Simulation summary

According to DFT-r2SCAN, MgZn$_2$S$_2$Se (I$\bar{4}$m2) (shear strain of +2.25% between the [110] and [001] directions) has a mean lattice thermal conductivity at 300 K of 11.97 W/(m K), a lattice thermal conductivity across the c axis at 300 K of 13.06 W/(m K) and a mean lattice thermal conductivity at 300 K with a single isotope of each element of 12.38 W/(m K).
According to DFT-PBEsol, antifluorite Mg$_2$Si has a mean lattice thermal conductivity at 300 K of 11.08 W/(m K) and a mean lattice thermal conductivity at 300 K with a single isotope of each element of 11.81 W/(m K). As measured, it has a thermal conductivity of 7.9 W/(m K) (antifluorite, lattice part).
According to PET-OMat-S (machine-learned potential), Al$_6$PAs$_5$ (P$\bar{4}$m2) (pressurized to 2 GPa) has a mean lattice thermal conductivity at 300 K of 46.70 W/(m K), a lattice thermal conductivity across the c axis at 300 K of 51.17 W/(m K), a lattice thermal conductivity along the c axis at 300 K of 37.75 W/(m K) and a mean lattice thermal conductivity at 300 K with a single isotope of each element of 46.70 W/(m K).
According to DFT-PBEsol, Cd$_4$Se$_3$S (P$\bar{4}$3m) has a mean lattice thermal conductivity at 300 K of 8.521 W/(m K) and a mean lattice thermal conductivity at 300 K with a single isotope of each element of 8.801 W/(m K).
According to PET-OMat-S (machine-learned potential), MgZn2Se2Te (Cmc21) has a mean lattice thermal conductivity at 300 K of 7.641 W/(m K) and a mean lattice thermal conductivity at 300 K with a single isotope of each element of 7.911 W/(m K).
At the DFT-r2SCAN level, LiTaRuPb (F$\bar{4}$3m) shows a mean lattice thermal conductivity at 300 K of 7.787 W/(m K) and a mean lattice thermal conductivity at 300 K with a single isotope of each element of 7.849 W/(m K).
At the DFT-PBEsol level, Ge3Si (P-4m2) (remark: doubtful) shows a mean lattice thermal conductivity at 300 K of 41.94 W/(m K), a lattice thermal conductivity across the c axis at 300 K of 44.90 W/(m K), a lattice thermal conductivity along the c axis at 300 K of 36.02 W/(m K) and a mean lattice thermal conductivity at 300 K with a single isotope of each element of 47.40 W/(m K).
According to DFT-PBEsol, Ga$_2$AsP (P$\bar{4}$m2) (2/2 SL) has a mean lattice thermal conductivity at 300 K of 31.78 W/(m K), a lattice thermal conductivity across the c axis at 300 K of 34.09 W/(m K), a lattice thermal conductivity along the c axis at 300 K of 27.17 W/(m K) and a mean lattice thermal conductivity at 300 K with a single isotope of each element of 32.55 W/(m K). Experiment gives GaP0.5As0.5 (alloy, F-43m) a thermal conductivity of 0.14 W/(cm K) (polycrystal, 273 K, Te-, Se- or Si-doped, n = 2-4e18 cm-3).
At the PET-OMat-S (machine-learned potential) level, GeSi$_5$N$_8$ (F$\bar{4}$3m) (uniaxial strain ε = +1.6% along [111]) shows a mean lattice thermal conductivity at 300 K of 57.57 W/(m K), a lattice thermal conductivity across the c axis at 300 K of 57.90 W/(m K), a lattice thermal conductivity along the c axis at 300 K of 56.91 W/(m K) and a mean lattice thermal conductivity at 300 K with a single isotope of each element of 61.11 W/(m K).
According to DFT-PBEsol, rock-salt MgSe (Fm-3m) (at 6 GPa) has a mean lattice thermal conductivity at 300 K of 20.09 W/(m K) and a mean lattice thermal conductivity at 300 K with a single isotope of each element of 21.18 W/(m K).
According to DFT-PBEsol, HfZrO$_4$ (I$\bar{4}$m2) (remark: doubtful: two programs disagree under PBEsol) has a mean lattice thermal conductivity at 300 K of 14.10 W/(m K), a lattice thermal conductivity across the c axis at 300 K of 17.61 W/(m K), a lattice thermal conductivity along the c axis at 300 K of 7.074 W/(m K) and a mean lattice thermal conductivity at 300 K with a single isotope of each element of 14.20 W/(m K).
At the PET-OMat-S (machine-learned potential) level, chalcopyrite CuInSe2 (I-42d) (at 4 GPa) shows a mean lattice thermal conductivity at 300 K of 4.808 W/(m K), a lattice thermal conductivity across the c axis at 300 K of 4.812 W/(m K), a lattice thermal conductivity along the c axis at 300 K of 4.801 W/(m K) and a mean lattice thermal conductivity at 300 K with a single isotope of each element of 4.853 W/(m K). Experimentally, CuInSe2 (chalcopyrite, I-42d) at ambient pressure has a thermal conductivity of 3.7 W/(m K) (300 K) and a thermal conductivity of 0.09 W/(cm K).
At the PET-OMat-S (machine-learned potential) level, In$_2$BiP (P$\bar{4}$m2) shows a mean lattice thermal conductivity at 300 K of 3.892 W/(m K), a lattice thermal conductivity across the c axis at 300 K of 4.218 W/(m K), a lattice thermal conductivity along the c axis at 300 K of 3.240 W/(m K) and a mean lattice thermal conductivity at 300 K with a single isotope of each element of 3.894 W/(m K).
At the PET-MAD-S 1.6 (machine-learned potential) level, Ga$_4$PN$_3$ (P6$_3$mc) shows a mean lattice thermal conductivity at 300 K of 51.84 W/(m K), a lattice thermal conductivity across the c axis at 300 K of 46.21 W/(m K), a lattice thermal conductivity along the c axis at 300 K of 63.08 W/(m K) and a mean lattice thermal conductivity at 300 K with a single isotope of each element of 54.22 W/(m K).
At the PET-OMat-S+D3(BJ) (machine-learned potential) level, CaBaSe2 (R-3m) shows a mean lattice thermal conductivity at 300 K of 4.672 W/(m K), a lattice thermal conductivity across the c axis at 300 K of 4.633 W/(m K), a lattice thermal conductivity along the c axis at 300 K of 4.749 W/(m K) and a mean lattice thermal conductivity at 300 K with a single isotope of each element of 4.820 W/(m K).
According to PET-OMat-S (machine-learned potential), chalcopyrite CuInTe$_2$ has a mean lattice thermal conductivity at 300 K of 6.036 W/(m K), a lattice thermal conductivity across the c axis at 300 K of 6.106 W/(m K), a lattice thermal conductivity along the c axis at 300 K of 5.896 W/(m K) and a mean lattice thermal conductivity at 300 K with a single isotope of each element of 6.101 W/(m K). As measured, CuInTe2 (I-42d) has a thermal conductivity of 4.9 W/(m K) (chalcopyrite, 300 K) and a thermal conductivity of 5.5 W/(m K) (polycrystal, 300 K).
According to PET-OMAD-S (machine-learned potential), Mg2GeO4 (Fd-3m) has a mean lattice thermal conductivity at 300 K of 34.28 W/(m K) and a mean lattice thermal conductivity at 300 K with a single isotope of each element of 35.91 W/(m K).
According to PET-OMAD-S (machine-learned potential), HfSiO$_4$ (P$\bar{4}$2$_1$m) has a mean lattice thermal conductivity at 300 K of 4.748 W/(m K), a lattice thermal conductivity across the c axis at 300 K of 5.140 W/(m K), a lattice thermal conductivity along the c axis at 300 K of 3.964 W/(m K) and a mean lattice thermal conductivity at 300 K with a single isotope of each element of 4.759 W/(m K). When HfSiO4 (I41/amd) is measured, the thermal conductivity is 13.3 W/(m K) (polycrystal, 97.6% dense, 303 K, laser flash and hot disk) and the thermal conductivity is 11 W/(m K) (polycrystal, 295 K).
According to DFT-r2SCAN, Mg$_2$SiO$_4$ (Fd$\bar{3}$m) has a mean lattice thermal conductivity at 300 K of 35.79 W/(m K) and a mean lattice thermal conductivity at 300 K with a single isotope of each element of 37.04 W/(m K). Experimentally, Mg2SiO4 (forsterite, Pnma) has a thermal conductivity of 3.3 W/(m K) (ceramic).
According to DFT-r2SCAN, CsZnSb (P$\bar{6}$m2) has a mean lattice thermal conductivity at 300 K of 2.383 W/(m K), a lattice thermal conductivity across the c axis at 300 K of 2.914 W/(m K), a lattice thermal conductivity along the c axis at 300 K of 1.321 W/(m K) and a mean lattice thermal conductivity at 300 K with a single isotope of each element of 2.423 W/(m K).
At the DFT-r2SCAN level, LiMgAs (F-43m) shows a mean lattice thermal conductivity at 300 K of 11.08 W/(m K) and a mean lattice thermal conductivity at 300 K with a single isotope of each element of 11.36 W/(m K).
At the DFT-PBEsol level, Al$_2$SbBi (I$\bar{4}$2d) (remark: doubtful) shows a mean lattice thermal conductivity at 300 K of 12.92 W/(m K), a lattice thermal conductivity across the c axis at 300 K of 13.10 W/(m K), a lattice thermal conductivity along the c axis at 300 K of 12.55 W/(m K) and a mean lattice thermal conductivity at 300 K with a single isotope of each element of 12.96 W/(m K).
According to DFT-PBEsol, NaMgP (P4/nmm) has a mean lattice thermal conductivity at 300 K of 2.505 W/(m K), a lattice thermal conductivity across the c axis at 300 K of 2.829 W/(m K), a lattice thermal conductivity along the c axis at 300 K of 1.855 W/(m K) and a mean lattice thermal conductivity at 300 K with a single isotope of each element of 2.534 W/(m K).
According to PET-OMat-S (machine-learned potential), GaAl$_2$N$_3$ (I4/mmm) (-1.6% equibiaxial strain in (001)) has a mean lattice thermal conductivity at 300 K of 23.95 W/(m K), a lattice thermal conductivity across the c axis at 300 K of 26.35 W/(m K), a lattice thermal conductivity along the c axis at 300 K of 19.16 W/(m K) and a mean lattice thermal conductivity at 300 K with a single isotope of each element of 24.12 W/(m K).
At the PET-MAD-S 1.6 (machine-learned potential) level, B$_3$N$_2$P (C222) (pressurized to 6 GPa) shows a mean lattice thermal conductivity at 300 K of 77.45 W/(m K) and a mean lattice thermal conductivity at 300 K with a single isotope of each element of 81.18 W/(m K).
According to DFT-r2SCAN, LiNbIrIn (F$\bar{4}$3m) has a mean lattice thermal conductivity at 300 K of 10.51 W/(m K) and a mean lattice thermal conductivity at 300 K with a single isotope of each element of 10.57 W/(m K).
At the PET-MAD-S 1.6 (machine-learned potential) level, MgZnS$_2$ (P3m1) (uniaxial strain ε = +2% along [1$\bar{1}$00]) shows a mean lattice thermal conductivity at 300 K of 17.32 W/(m K), a lattice thermal conductivity across the c axis at 300 K of 18.70 W/(m K), a lattice thermal conductivity along the c axis at 300 K of 14.55 W/(m K) and a mean lattice thermal conductivity at 300 K with a single isotope of each element of 18.12 W/(m K).
According to PET-OMat-S+D3(BJ) (machine-learned potential), Al$_3$AsSb$_2$ (I$\bar{4}$m2) (uniaxial strain ε = -1.5% along [001]) has a mean lattice thermal conductivity at 300 K of 27.99 W/(m K), a lattice thermal conductivity across the c axis at 300 K of 31.14 W/(m K) and a mean lattice thermal conductivity at 300 K with a single isotope of each element of 28.41 W/(m K).
According to PET-OMat-S (machine-learned potential), PtS (P4$_2$/mmc) (uniaxial strain ε = +1% along [100]) has a mean lattice thermal conductivity at 300 K of 57.41 W/(m K), a lattice thermal conductivity across the c axis at 300 K of 58.16 W/(m K), a lattice thermal conductivity along the c axis at 300 K of 55.91 W/(m K) and a mean lattice thermal conductivity at 300 K with a single isotope of each element of 59.90 W/(m K).
At the DFT-r2SCAN level, ScInAl$_2$N$_4$ (R$\bar{3}$m) (pressurized to 7.5 GPa) (remark: doubtful: the k-mesh, or the interpolation on it, may be too coarse) shows a mean lattice thermal conductivity at 300 K of 15.79 W/(m K), a lattice thermal conductivity along the c axis at 300 K of 10.06 W/(m K) and a mean lattice thermal conductivity at 300 K with a single isotope of each element of 15.81 W/(m K).
According to PET-OMAD-S (machine-learned potential), Al2CO (I-42d) (-1% uniaxial strain along [100]) has a mean lattice thermal conductivity at 300 K of 41.63 W/(m K), a lattice thermal conductivity across the c axis at 300 K of 39.98 W/(m K), a lattice thermal conductivity along the c axis at 300 K of 44.94 W/(m K) and a mean lattice thermal conductivity at 300 K with a single isotope of each element of 41.70 W/(m K).
At the DFT-r2SCAN level, SrMgO$_2$ (R$\bar{3}$m) (remark: doubtful) shows a mean lattice thermal conductivity at 300 K of 4.695 W/(m K), a lattice thermal conductivity across the c axis at 300 K of 4.002 W/(m K), a lattice thermal conductivity along the c axis at 300 K of 6.081 W/(m K) and a mean lattice thermal conductivity at 300 K with a single isotope of each element of 4.712 W/(m K).